Calculated properties

DFT (r2SCAN) run on LaPd5Si3 (Cmcm), interstitial H finished: binding energy of an extra hydrogen atom to the host lattice = -0.28 eV, relaxation volume of one H interstitial = 3.1 Å3, Δμ_tot of the cell upon incorporation of a single H atom = 0.00 μB
DFT (r2SCAN) run on W₅SiB₁₈ (P3m1), dilute Si impurity finished: dopant heat of solution ΔH_sol = 2.75 eV, ΔV per solute atom = -2.0 Å3
vdW-DF-cx run on Hf₈Te₇Se₃₂S (C2/m) finished: theoretical density = 6.57 g/cm^3, energy relative to competing phases = 79 meV atom⁻¹
hybrid DFT (HSE06) run on Mg15WSi16O48 (Cm) finished: computed band gap E_g = 2.63 eV
the study of adsorption in HSE06 (starting from r²SCAN's structures) run on ZrOsAs (Pnma), (101) face finished: H adsorption energy (HSE06) = -1.118 eV
r²SCAN+rVV10 run on Rb₄Au₆Se₃S₂ (P31m) finished: theoretical density = 6.80 g/cm^3, energy relative to competing phases = 7 meV atom⁻¹, cohesive energy = 3.38 eV per atom
r²SCAN+rVV10 run on ordered Hg₀.₅Cd₀.₅Te (P-4m2), point defect Hᵢ (remark: may include the filling of a band) finished: binding energy of an extra hydrogen atom to the host lattice = -1.48 eV
r²SCANh run on Ga₁₈O₁₈(AsO₄)₅(PO₄) (P1) finished: volume = 11.4 Å3/atom
r²SCAN+rVV10 run on enargite-type copper selenophosphate finished: Wulff shape flatness = 1.079, area-weighted mean surface energy from the Wulff construction = 0.43 J/m2
hybrid DFT (HSE06) run on Ba₃PbTa₂O₉ (P-3m1) finished: computed band gap E_g = 3.78 eV
hybrid DFT (HSE06) run on gallium iodate (P6₃) finished: computed direct band gap = 4.96 eV; vs experiment: optical gap 3.94 eV (at an unstated temperature, by optical measurement)
DFT (r2SCAN) run on Nb₂Co₃Ge (P6₃/mmc), (20-21) face finished: surface energy = 2.48 J/m2